## EuAuSb (P63/mmc)
BLYP results
magnetic moment per atom: 2.3 μ_B/atom
expt.: saturation moment per atom = 2.273 μB (single crystal, in a saturating field, in the basal plane, Isothermal magnetization at 2 K)

## Cr3Ir (Pm-3n)
PBE0 results
length of lattice vector a: 4.860 Å
expt.: a = 4.668 Å (A15)